First-principles data

| crystal | space group | case | theory | remark | result | observed |
|---|---|---|---|---|---|---|
| Ba5Sr2 | R-3m | (11-20) face, 10.2 Å thick layer | DFT (PBEsol) | - | work function 2.50 eV | - |
| alpha-vanadia | Pmmn | (100) face, 5.3 Å thick layer | DFT (r2SCAN) | - | ionization potential 8.66 eV | - |
| Lu2MnSe4 | I41/amd | substitutional Zr impurity at the Lu site, 1 of 8 replaced | hybrid DFT (HSE06) | doubtful: it includes the strain energy of another functional's geometry | substitution energy 2.00 eV | - |
| rubidium triiodide | Pnma | (001) face, 14.7 Å thick layer | hybrid DFT (HSE06) | - | mean distance to the nearest neighbour 3.106 Å; distance between the film's outermost nuclei 14.92 Å; shortest distance between two atoms 2.784 Å | - |
| TaPd9Ga2 | P4/mmm | substitutional Hg impurity at the Ga site, 1 of 8 replaced | SevenNet-l3i5 (machine-learned potential) | - | substitution energy 1.31 eV | - |
| Sc2SiTe | R-3m | (10-10) face, 4.5 Å thick layer | DFT (LDA) | - | density of states within about 0.2 eV of the Fermi level 0.912 states/eV per atom | - |
| HfTe5 | Cm | sheet, 3 layers | rVV10 | doubtful: the gap is so narrow that the bands may be crossed or inverted | computed smallest direct gap 0.169 eV | bulk HfTe5 (Cmcm): band gap 0.01 eV (single crystal, 4.2 K, magneto-infrared Landau level spectroscopy) |
| corundum-type indium sulphide | - | substitutional Y impurity at the In site, 1 of 12 replaced | BLYP | doubtful: it includes the strain energy of another functional's geometry | substitution energy -4.26 eV | - |
| Au2Ag3 | Immm | - | MACE-MPA-0 (machine-learned potential) | - | lowest optical phonon at the zone centre (negative if imaginary) 45.52 cm⁻¹ | - |
| WIr2Al | P4/mmm | - | DFT (r2SCAN) | - | elastic constant C33 463.8 GPa; elastic constant C44 207.0 GPa; Poisson's ratio (Hill average) 0.245; longitudinal speed of sound in a polycrystal 5.600 km/s; transverse speed of sound in a polycrystal 3.253 km/s; elastic Debye temperature 444.4 K | - |
| Fe2Co3Pt4 | C2/m | (001) face, 22.5 Å thick layer | DFT (PBEsol) | - | mean distance to the nearest neighbour 2.533 Å; distance between the film's outermost nuclei 21.21 Å; shortest distance between two atoms 2.451 Å | - |
| Ti6ZnTe2 | P-62m | neutral Ti vacancy (11-fold site), 27-atom cell | DFT (PBEsol) | - | density of states within about 0.4 eV of the Fermi level 0.860 states/eV per atom | - |